First-principles data

K3P7S19 (space group P21, No. 4) | HSE06 | calculated least direct gap 3.03 eV
PtIrLa2As2 (space group P-3m1, No. 164) | r2SCAN | shear modulus 33 GPa | Young's modulus 90 GPa
Mo2N2ICl5 (space group P-1, No. 2) | HSE06 | calculated least direct gap 1.73 eV
HfAg2Cs2Te4 (space group C222, No. 21) | r2SCAN+rVV10 | density 5.98 g/cm³ | energy above competing phases -30 meV/atom | cohesive energy 3.64 eV/atom
Mg3AsN (space group Imma, No. 74) | r2SCAN, on the structure from r2SCAN, of the electrons alone, at long wavelengths | refractive index in r2SCAN 2.918 | birefringence in r2SCAN 0.008
Co4Se3S5 (space group R3) | r2SCAN+rVV10 | net magnetic moment 0.33 μB/atom
Eu2BrClF2 (space group Pmma, No. 51) | r2SCAN | formation energy -3.38 eV/atom
Mn2LiP2 (space group I4/mmm, No. 139) | r2SCAN | formation energy -0.59 eV/atom
ordered Na0.4Li0.6N3 (space group C2/m, No. 12) | HSE06 | calculated least direct gap 5.18 eV
Na4MnN3 (space group C2/m) | r2SCAN | net magnetic moment 0.00 μB/atom
Rh3Ru3Na2B4 (space group P6/mmm, No. 191) | r2SCAN | net magnetic moment 0.26 μB/atom
Li3AlB2C2 (space group P3m1) | r2SCAN | bulk modulus 115 GPa
BiAl4Se5 (space group P1) | HSE06 | calculated band gap 1.70 eV
PaCs2F7 (space group C2/c, No. 15) | HSE06 | calculated least direct gap 6.28 eV
cobalt oxyhydroxide (space group R3m, No. 160) | r2SCAN+U+rVV10 | volume 7.6 Å³/atom; vs experiment: CoO(OH) (P63/mmc): volume 7.77 Å³/atom (diffraction)
NbBO6Te (space group P21, No. 4) | HSE06 | calculated band gap 4.61 eV
VCrFeO7 (space group P1, No. 1) | r2SCAN+U | volume 13.5 Å³/atom
tetragonal Mo5Si3 (space group I4/mcm) | PBE | net magnetic moment 0.00 μB/atom
HfZnF6 (space group P312, No. 149) | r2SCAN | net magnetic moment 0.00 μB/atom
KNiO2 (space group P21/c) | r2SCAN+U (remark: the magnetic order is undecided) | largest atomic moment 1.05 μB | magnetisation 0.00 T | lead of parallel spins over the best other order 0.0 meV per magnetic atom
Ni5O12S2 (space group C2/m, No. 12) | r2SCAN+U | volume 10.7 Å³/atom
Co4MgPr (space group F-43m, No. 216) | r2SCAN | formation energy 0.07 eV/atom
Co2Mn2B (space group Ibam, No. 72) | r2SCAN | volume 10.8 Å³/atom
LuBiTa2O8 (space group C2) | HSE06 | calculated least direct gap 4.75 eV
VTiF6 (space group P21/c, No. 14) | r2SCAN+U | volume 13.5 Å³/atom
zeta-V2O5 (space group C2/m) | r2SCAN+U | net magnetic moment 0.00 μB/atom
BaPdI4O12 (space group P1, No. 1) | PBE | volume 18.1 Å³/atom; vs experiment: volume 16.60 Å³/atom (293 K, diffraction)
Tl4Pd3MgCs2 (space group R-3m, No. 166) | r2SCAN | formation energy -0.31 eV/atom
Sc2Cr2O7 (space group C2/m) | r2SCAN+U | volume 12.5 Å³/atom
Co3YC (space group Pm-3m, No. 221) | r2SCAN | shear modulus 74 GPa | Young's modulus 192 GPa
TlCsI2 (space group Fm-3m, No. 225) | HSEsol | calculated band gap 3.54 eV
CrMnAgO4 (space group Imma, No. 74) | r2SCAN | net magnetic moment 0.86 μB/atom